Calculated properties

With PBEsol, we obtain for PtCu2Al (Fm-3m, No. 225) (remark: without LO-TO splitting) a top optical phonon of 260 cm-1.

With PBEsol, we obtain for Mg3Sb2 (P-3m1) (at 1 GPa) (remark: without LO-TO splitting) a top optical phonon of 251 cm-1.

With PBEsol, we obtain for BaMg2Sb2 (P-3m1, No. 164) (under 3 GPa) (remark: without LO-TO splitting) a top optical phonon of 252 cm-1.

Calculations on niccolite (nickel arsenide) with PET-MAD-S 1.6 (machine-learned potential) (remark: without LO-TO splitting) yield a top optical phonon of 295 cm-1.

In experiments on Rb3TaO8 (I-42m), the highest zone-centre phonon is 831 cm⁻¹ (powder, room-temperature Raman). Calculations on Rb3TaO8 (I-42m, No. 121) with PET-OMAD-S (machine-learned potential) (remark: without LO-TO splitting) yield a top optical phonon of 885 cm-1.

Calculations on TaWN (P3m1, No. 156) with PBEsol (remark: without LO-TO splitting) yield a top optical phonon of 530 cm-1.

When unstrained Sn (β-Sn, I41/amd) is measured, the highest zone-centre phonon is 132.5 cm⁻¹ (Γ5 mode, neutron scattering). Calculations on β-Sn (I41/amd) (-0.8% biaxial strain in the (001) plane) with GFN1-xTB (tight binding) (remark: without LO-TO splitting) yield a top optical phonon of 217 cm-1.

With MACE-MPA-0 (machine-learned potential), we obtain for NiCuAl (P3m1, No. 156) (remark: without LO-TO splitting) a top optical phonon of 310 cm-1.

With r2SCAN, we obtain for HfNbC2 (P-3m1, No. 164) (remark: without LO-TO splitting) a top optical phonon of 650 cm-1.

As measured, LiH (Fm-3m) has a highest zone-centre phonon of 590.4 cm⁻¹ (zone-centre TO phonon). With PBEsol, we obtain for rock-salt lithium hydride (remark: without LO-TO splitting) a top optical phonon of 629 cm-1.

Calculations on blue gold (AuIn2) ((111) in-plane biaxial strain of +2%) with r2SCAN (remark: without LO-TO splitting) yield a top optical phonon of 119 cm-1.

Calculations on RhPtRuAl3 (P4mm, No. 99) with PBEsol (remark: without LO-TO splitting) yield a top optical phonon of 403 cm-1.

Calculations on Ti (titanium) (P6/mmm, No. 191) (under 8 GPa) with PBEsol (remark: without LO-TO splitting) yield a top optical phonon of 238 cm-1.

In experiments on unstrained ZnAl2O4 (Fd-3m), the highest zone-centre phonon is 758 cm⁻¹ (single crystal, Raman). With PBEsol, we obtain for zinc aluminate spinel (under uniaxial strain of +0.8% in the [001] direction) (remark: without LO-TO splitting) a top optical phonon of 752 cm-1.

Calculations on TiMoGe (P3m1, No. 156) with PBEsol (remark: without LO-TO splitting) yield a top optical phonon of 287 cm-1.

With PBEsol, we obtain for NbCo2Al (P4/mmm, No. 123) (remark: without LO-TO splitting) a top optical phonon of 351 cm-1.

With PBEsol, we obtain for B2 PdCu ([110] axis strained by +2%, remaining dimensions unchanged) (remark: without LO-TO splitting) a top optical phonon of 224 cm-1.

With PET-OMAD-S (machine-learned potential), we obtain for SnSi3 (P3m1) (remark: without LO-TO splitting) a top optical phonon of 455 cm-1.

Calculations on GaAl2PAs2 (I-4m2, No. 119) with PET-OMAD-S (machine-learned potential) (remark: without LO-TO splitting) yield a top optical phonon of 410 cm-1.

With PBE, we obtain for NbZn2 (Fd-3m) (remark: without LO-TO splitting) a top optical phonon of 324 cm-1.

With LDA, we obtain for LiRhAl2 (Fm-3m, No. 225) (remark: without LO-TO splitting) a top optical phonon of 456 cm-1.

With PET-OMAD-S (machine-learned potential), we obtain for HfSiSe (hafnium silicon selenide) (P4/nmm, No. 129) (remark: without LO-TO splitting) a top optical phonon of 332 cm-1.

With PET-OMAD-S (machine-learned potential), we obtain for fluorite-type copper dialuminide (remark: without LO-TO splitting) a top optical phonon of 283 cm-1.

With PET-OMAD-S (machine-learned potential), we obtain for ZrSiC2 (P3m1, No. 156) (remark: without LO-TO splitting) a top optical phonon of 763 cm-1.

Calculations on NiSi2 (nickel disilicide) (Fm-3m, No. 225) (under 2 GPa) with PBEsol (remark: without LO-TO splitting) yield a top optical phonon of 338 cm-1.

With PET-OMat-S (machine-learned potential), we obtain for tetragonal lanthanum dicarbide (I4/mmm, No. 139) (under 8 GPa) (remark: without LO-TO splitting) a top optical phonon of 1670 cm-1.

Calculations on CuAu-ordered GaAlN2 with PBEsol (remark: without LO-TO splitting) yield a top optical phonon of 689 cm-1.

Calculations on InAl2P2As (I-4m2, No. 119) with PBEsol (remark: without LO-TO splitting) yield a top optical phonon of 418 cm-1.

As measured, NbP (I41md) has a highest zone-centre phonon of 391 cm⁻¹ (single crystal, Raman at room temperature). With r2SCAN, we obtain for NbP (P-6m2) (remark: without LO-TO splitting) a top optical phonon of 366 cm-1.

Calculations on WC-type niobium nitride (P-6m2, No. 187) ((11-20) in-plane biaxial strain of -1%) with PBEsol (remark: without LO-TO splitting) yield a top optical phonon of 570 cm-1.

Calculations on NbMo (Pm-3m, No. 221) with PBE (remark: without LO-TO splitting) yield a top optical phonon of 248 cm-1.

Calculations on InBSb2 (P-4m2, No. 115) with LDA (remark: without LO-TO splitting) yield a top optical phonon of 500 cm-1.